Calculated properties

LaRu3Si2 [P6/mmm]; r²SCAN; volume per atom 17 Å³ per atom; vs measured: LaRu3Si2 (P63/m): volume = 16.55 Å³/atom (diffraction)
Ca7TlIn2N2 [Cmmm]; r2SCAN+rVV10; volume per atom 24 Å³ per atom